Simulation summary

HSE06 predicts that In3P2Sb in Cm, monoclinic has a computed VBM–CBM gap of 0.2 eV.
r2SCAN+rVV10 predicts that AlSnSe3 in P-31m, trigonal (on the lattice of InSnSe3) has a computed VBM–CBM gap of 0.3 eV.
PBE0 gives löllingite-type RuAs2 (+1% uniaxial strain along [001]) (remark: doubtful: the k-points may have missed a band edge, or a crossing of bands) a computed VBM–CBM gap of 1.8 eV. In experiments on unstrained RuAs2 (Pnnm), the optical gap is 0.8 eV (powder, 295 K, approximate, diffuse reflectance).
PBEsol gives TiGeO4 in Cmmm, orthorhombic (at 15 GPa) a computed VBM–CBM gap of 1.3 eV.
B1WC predicts that rhombohedral β-CuCNS has a computed VBM–CBM gap of 3.4 eV. Experimentally, it has a band gap of 3.6 eV (beta, hexagonal (rhombohedral), powder, UV-visible absorption).
HSE06+D3 gives C3BrN in P21/m, monoclinic (at 3 GPa) a computed VBM–CBM gap of 4.3 eV.
HSE12 predicts that TiZnSi in Cmcm, orthorhombic has a computed VBM–CBM gap of 0.0 eV.
LDA gives BaSi2 in P6/mmm, hexagonal (-0.5% uniaxial strain along [11-20]) a computed VBM–CBM gap of 0.0 eV. Measurements on unstrained BaSi2 (Pnma) find a band gap of 1.3 eV.
HSE06 predicts that ordered In0.6Al0.4P in I-4m2, tetragonal (-2% biaxial strain in the (001) plane) has a computed VBM–CBM gap of 2.1 eV. In experiments on In0.6Al0.4P (alloy, P63mc), the band gap is 2.23 eV (nanostructure, 300 K, photoluminescence).
HSE06 predicts that Na3AgF3Br in Pm-3m, cubic has a computed VBM–CBM gap of 3.6 eV.
PBEsol predicts that LaScNi2Sn2 in P-3m1, trigonal (at 1 GPa) has a computed VBM–CBM gap of 0.0 eV.
optB86b-vdW gives TaNi2Al in Immm, orthorhombic a computed VBM–CBM gap of 0.0 eV. In the lab, TaNi2Al (Heusler, Fm-3m) shows a band gap of 0 eV (a metal, no gap).
HSE06 predicts that PdTl2Br6 in Fm-3m has a computed VBM–CBM gap of 1.5 eV.
r2SCAN gives CuAu-I Ga0.5Al0.5As (at 4 GPa) a computed VBM–CBM gap of 1.6 eV.
rev-vdW-DF2 gives MoTe2 in P-6m2, hexagonal (+3% biaxial strain in the (0001) plane) a computed VBM–CBM gap of 0.7 eV. Measurements on unstrained MoTe2 (2H hexagonal, P63/mmc) find a band gap of 0.83 eV.
HSEsol gives Rh5Pt in P4/mmm, tetragonal a computed VBM–CBM gap of 0.0 eV.
PBEsol gives Pt2CuAl5 in Pm, monoclinic a computed VBM–CBM gap of 0.0 eV.
HSE06 gives BaSrScNbO6 in Cm (+0.5% biaxial strain in the (001) plane) a computed VBM–CBM gap of 4.4 eV.
RS-DDH predicts that ordered PbGeS0.5Te1.5 in R3m, rhombohedral (+3.6% biaxial strain in the (0001) plane) has a computed VBM–CBM gap of 0.9 eV.
evGW@r2SCAN gives ordered CsK0.5Rb0.5AuP in Pm, monoclinic (at 8 GPa) a computed VBM–CBM gap of 1.3 eV.
PBEsol predicts that ordered AlP0.5Sb0.5 in C2/m, monoclinic has a computed VBM–CBM gap of 0.0 eV.
PBEsol predicts that Ca4SeS2Te in Pmmm has a computed VBM–CBM gap of 1.6 eV.
r2SCAN predicts that cubic spinel MgV2O4 (+1.6% uniaxial strain along [001], other dimensions held) (remark: not the ground state) has a computed VBM–CBM gap of 0.0 eV.
HSE03 predicts that Mg3Pt6CoNi2 in C2/m has a computed VBM–CBM gap of 0.0 eV.
HSE06+D3 gives ordered In1.5Al0.5S3 in Cm, monoclinic (at 2 GPa) a computed VBM–CBM gap of 1.5 eV.
SCAN gives LaOs2Al2B in P4/mmm a computed VBM–CBM gap of 0.0 eV.
r2SCAN0 predicts that LaYO4 in Cm, monoclinic has a computed VBM–CBM gap of 6.7 eV.
PBEsol gives anatase TiO2 a computed VBM–CBM gap of 2.1 eV. Experimentally, it has a band gap of 3.15 eV (anatase).
PBEsol predicts that K2BiIO6 in Fm-3m, cubic (remark: doubtful: two programs disagree under PBEsol) has a computed VBM–CBM gap of 1.1 eV.
GW (G₀W₀@HSE06) gives Na2Mg2SbAs in P4mm (1 + 1 superlattice) a computed VBM–CBM gap of 1.8 eV.
HSE06 predicts that NbRhPb in F-43m has a computed VBM–CBM gap of 1.5 eV.
PBEsol predicts that Sc2FeRuIn2 in Amm2 (+1.2% uniaxial strain along [100]) has a computed VBM–CBM gap of 0.0 eV.